Zr12Mn5Bi (Immm, orthorhombic)
functional: DFT (PBE)
lattice constant a: 8.724 Å
lattice constant b: 8.863 Å
lattice constant c: 9.440 Å

YSc2N3 (P-3m1), -1% uniaxial strain along [0001]
functional: r2SCAN meta-GGA
volume: 12 Å³ per atom

BaSrZr2O6 (P4/mmm, tetragonal)
functional: DFT-LDA
remark: doubtful: it includes the strain energy of another functional's geometry
energy of formation: -3.7 eV per atom

MnCoSSe (P-6m2)
functional: DFT (PBE)
remark: doubtful
density of states within about 0.4 eV of the Fermi level: 0.880 states/eV per atom
spin polarisation near the Fermi level: 6.75 %
largest spin moment on one atom: 3.759 μB

Al3N2P (P3m1)
functional: DFT (PBE)
volume: 14 Å³ per atom

Pd4GeSi (P-6), -1.5% biaxial strain in the (0001) plane
functional: DFT (PBEsol)
strain normal to the (0001) plane: 2.613 %

Cr2SbO5 (I41/amd, tetragonal)
functional: PBE+U
net moment: 0.9 μB per atom

Sc4Al3N7 (C2/m)
functional: PET-OMat-S (machine-learned potential)
shear modulus (Hill average): 150.2 GPa
Young's modulus (Hill average): 362.6 GPa
Poisson's ratio (Hill average): 0.207
longitudinal speed of sound in a polycrystal: 9.917 km/s
transverse speed of sound in a polycrystal: 6.030 km/s
elastic Debye temperature: 911.6 K

IrCo2Cu2Al10 (P4mm, tetragonal)
functional: DFT (PBEsol)
lattice constant a: 4.174 Å
lattice constant c: 13.40 Å
density: 5.030 g/cm³
mean distance to the nearest neighbour: 2.462 Å
shortest distance from Cu to its first shell of neighbours: 2.485 Å
longest distance from Cu to its first shell of neighbours: 2.746 Å

WMo2ReS8 (Cm, monoclinic), uniaxially strained by -1.5% along [010]
functional: optB88-vdW
density of states within about 0.4 eV of the Fermi level: 0.229 states/eV per atom

In2Ga3P5 (R3m), -2.25% biaxial strain in the (0001) plane, other dimensions held
functional: DFT (PBEsol)
hole mass (harmonic mean over directions): 0.213 m_e
energy relative to the unstrained cell: 13.55 meV/atom
mean in-plane stress, positive in tension: -4.526 GPa

Sn3ReS8 (P-6m2, hexagonal), fixed Mo3ReS8 cell
functional: DFT-LDA
calculated band gap: 0.0 eV

Fe3Pt2Ni5 (C2/m, monoclinic)
functional: EAM (force field)
remark: without LO-TO splitting
top optical phonon: 296 cm⁻¹

CsAuTe (Pmma, orthorhombic), -1.2% equibiaxial strain in (001)
functional: PET-OMat-S+D3(BJ) (machine-learned potential)
volume: 39 Å³ per atom
lab value: unstrained CsAuTe (Pmma): volume = 39.55 Å³/atom (diffraction)

Au2AsPO8 (C2, monoclinic)
functional: MACE-MPA-0 (machine-learned potential)
remark: doubtful: it relaxed to a cell whose proportions differ from the given one's by over 8%
volume: 16 Å³ per atom

half-Heusler NiMnSb (F-43m, cubic)
functional: PBEsol+SOC
net moment: 1.3 μB per atom
lab value: saturation moment per atom = 1.3 μB (half-Heusler, approximate value)

PdFe (Pm-3m, cubic)
functional: AM05
remark: not the ground state
calculated band gap: 0.0 eV

PbSeO3, sheet
functional: DFT-LDA
hole mass (harmonic mean over directions): 2.215 m_e

wurtzite ZnSe (P63mc)
functional: DFT (PBEsol)
density: 5.345 g/cm³
mean distance to the nearest neighbour: 2.441 Å
lattice constant a: 3.980 Å
lattice constant c: 6.540 Å
mean distance from the Zn site to its 4 nearest neighbours: 2.442 Å
lab value: density = 5.266 g/cm³ (wurtzite), a = 3.996, c = 6.53 Å (hexagonal)

K2PbGeO4 (C2, monoclinic)
functional: HSE06 hybrid DFT
calculated smallest direct gap: 4.105 eV

K3Ag3Bi2 (P-6m2)
functional: DFT (PBEsol)
volume: 30 Å³ per atom

MnNiP (P-62m, hexagonal), -1.6% equibiaxial strain in (11-20)
functional: DFT (PBEsol)
lattice constant a: 5.736 Å
lattice constant c: 3.349 Å
density: 7.432 g/cm³
mean distance to the nearest neighbour: 2.223 Å
shortest distance from Mn to its first shell of neighbours: 2.295 Å
longest distance from Mn to its first shell of neighbours: 2.644 Å

ScAlN2 (P3m1)
functional: AM05
calculated band gap: 3.2 eV

wurtzite CdS, P = 3 GPa
functional: DFT (PBE)
remark: doubtful
static permittivity: 9
lab value: CdS (hexagonal, P63mc) at ambient pressure: static permittivity = 8.9 (single crystal)